When Bi2Y3Te (No. 164) is calculated with phonons alone in r²SCAN, at 300 K, the mean free path of electrons at 300 K is 9.3 nm.
When CdI2-type germanium diiodide (carriers: electrons) is calculated with PBEsol, with HSE06's band energies, the acoustic phonons' share of the electrons' resistance, to the nearest 5% is 5 % and the electrons' density-of-states mass on HSE06's bands is 0.41 mₑ.
When WZr3N6 (No. 45) is calculated with r²SCAN, the formation energy is -1.40 eV/atom.
When MgNi4O8 (R-3m) (temperature: 300, mass of: Mg, mass: 58.7) is calculated with Boltzmann equation in r²SCAN+U, with Mg's mass set to 58.7, the mean width of the phonons, as a share of their frequency, at 300 K by the Boltzmann equation in r2SCAN+U, with one element's mass changed is 0.76 %, the share of the lattice thermal conductivity that is tunnelling between modes at 300 K by the Boltzmann equation in r2SCAN+U, with one element's mass changed is 1.49 %, the share of the heat-carrying phonons' scattering that is by four-phonon collisions at 300 K by the Boltzmann equation in r2SCAN+U, with one element's mass changed is 3.6 % and the free path beyond which half of the heat is carried at 300 K by the Boltzmann equation in r2SCAN+U, with one element's mass changed is 68.5 nm.
We ran r²SCAN+rVV10 on Pd4Li3Sb (No. 229) and found that its bulk modulus is 108 GPa.
When GeNb2O6 (C2/c) is calculated with r²SCAN, the density is 5.16 g/cm³, the energy above competing phases is 22 meV/atom and the cohesive energy is 6.26 eV/atom.
We ran r²SCAN on FeIr5 (Cmmm) and found that its formation energy is -0.05 eV/atom.
When LaMoO3 (Pnma) (temperature: 300, grain: 50) is calculated with Boltzmann equation in r²SCAN+U, the mean width of the phonons, as a share of their frequency, at 300 K by the Boltzmann equation in r2SCAN+U is 2.20 % and the share of the lattice thermal conductivity that is tunnelling between modes at 300 K by the Boltzmann equation in r2SCAN+U is 7.12 %.
When GaZnAsS (No. 160) (temperature: 300) is calculated with Boltzmann equation in r²SCAN, the mean lattice thermal conductivity in r2SCAN at 300 K is 19.97 W/(m K), the lattice thermal conductivity in its worst direction at 300 K by the Boltzmann equation in r2SCAN is 19.87 W/(m K), the ratio of the best direction's lattice thermal conductivity to the worst's at 300 K by the Boltzmann equation in r2SCAN is 1.01, the mean width of the phonons, as a share of their frequency, at 300 K by the Boltzmann equation in r2SCAN is 1.42 % and the share of the lattice thermal conductivity that is tunnelling between modes at 300 K by the Boltzmann equation in r2SCAN is 0.53 %.
When Zr5Y3O3N4 (No. 160) is calculated with r²SCAN, the phonon-limited resistivity at 300 K is 66.2 μΩ cm.
When tetragonal perovskite lead titanate is calculated with G0W0 with spin-orbit coupling, the calculated band gap is 3.48 eV.
When In5S5Cl (No. 11) is calculated with r²SCAN, the shear modulus is 19 GPa and the Young's modulus is 49 GPa.
When the (102) BeHgSe2 surface (No. 122) is calculated with r²SCAN, the ionization energy is 5.93 eV.
We ran strained cells' levels (r²SCAN, without spin-orbit coupling) on Mg2SrP2 (No. 164) and found that its electrons' deformation potential is 3.3 eV.
When PtPd5Mg4P6 (No. 71) is calculated with r²SCAN, the density is 6.43 g/cm³, the energy above competing phases is 159 meV/atom, the cohesive energy is 3.89 eV/atom and the states at Fermi level is 0.31 per eV per atom.
When B20 manganese monosilicide (No. 198) is calculated with r²SCAN, the volume is 11.8 Å³/atom. Experimentally, it has a volume of 11.82 Å³/atom (diffraction).
When CdCu2GeSeS3 (No. 8) is calculated with TASK, the calculated band gap is 1.13 eV.
When Ga2SrAs2 (No. 10) is calculated with r²SCAN, averaged at 300 K, over all directions, the mean hole mass is 0.39 mₑ.
When Ba2MnCd2As2O2 (I4/mmm) is calculated with r²SCAN, the formation energy is -1.51 eV/atom.
We ran HSE06+D3 on Bi3YTe6 (No. 160) and found that its calculated least direct gap is 0.91 eV, its density is 7.60 g/cm³ and its energy above competing phases is 25 meV/atom.
We ran r²SCAN on SrNb4O6 (P4/mmm) and found that its spin polarisation of the current, negative for the minority spin is 0.00 %, its lowest plasma frequency of any direction is 0.56 eV, its highest plasma frequency of any direction is 3.71 eV, its resistivity times mean free path is 26.6 10⁻¹⁶ Ω m², its resistivity times mean free path, along the best axis is 18.0 10⁻¹⁶ Ω m² and its resistivity times mean free path, along the worst axis is 562.7 10⁻¹⁶ Ω m².
When the (301) Bi2TeSe2 surface (No. 62) is calculated with r²SCAN+rVV10, the surface energy is 0.26 J/m2.
When Ca3PbSe4 (Pmmm) is calculated with perturbation theory (r²SCAN), the electronic permittivity, as AMSET was given it is 6.8.
We ran r²SCAN on the (110) surface of MnN (F-43m) and found that its surface energy is 1.41 J/m2.